PrSCl [No. 129], +3.6% shear strain between [110] and [001] / B3LYP / calculated electronic band gap 2.23 eV
LiCdI3 [No. 12] / r2SCAN+D3(BJ) / calculated electronic band gap 3.05 eV
BaYSe2Cl [No. 123] / HSE06 hybrid DFT / calculated electronic band gap 2.14 eV
beta-TeO2 [Pbca], +0.8% uniaxial strain along [001] / HSE06+D3 / calculated electronic band gap 3.46 eV [measured: unstrained TeO2 (Pbca): optical gap = 3.7 eV (optical absorption)]
Hf2TiSiO8 [P2/m] / HSE06 hybrid DFT / calculated electronic band gap 3.73 eV
SnBr2O3S2 [No. 152] / HSE06+D3(BJ) / calculated electronic band gap 1.54 eV
NaRhF6 [No. 148] / PBEsol+DMFT / calculated electronic band gap 0.47 eV
GaSbO4 [No. 12], +0.75% shear strain between [010] and [001] / GW (G0W0 from r2SCAN) / calculated electronic band gap 3.74 eV
Ti2NiZn5 [No. 139], +0.5% biaxial strain in the (110) plane / HSE06 hybrid DFT / calculated electronic band gap 0.00 eV
Nb2TaSiGe5 [No. 5], -1.2% biaxial strain in the (001) plane / HSE03+SOC / calculated electronic band gap 0.00 eV
Pb2SnHgTe4 [P2/m] / HSE06 hybrid DFT / calculated electronic band gap 0.00 eV
TaWCo6 [Pmm2], -1% biaxial strain in the (001) plane / DFT (PBEsol) / calculated electronic band gap 0.00 eV
MoAu5 [No. 189], +2% biaxial strain in the (0001) plane, other dimensions held / HSE06 hybrid DFT / calculated electronic band gap 0.00 eV
NbMnNi2 [I4/mmm], spins 120° spiral / HSE06 hybrid DFT / calculated electronic band gap 0.00 eV
ZnSnGePAs [No. 1], +2% biaxial strain in the (001) plane, other dimensions held / HSE03+SOC / calculated electronic band gap 0.30 eV
Sr3Al2O6 [I4/mmm], +1.2% biaxial strain in the (100) plane / DFT (PBEsol) / calculated electronic band gap 2.00 eV [measured: unstrained Sr3Al2O6 (Pa-3): band gap = 6.3 eV]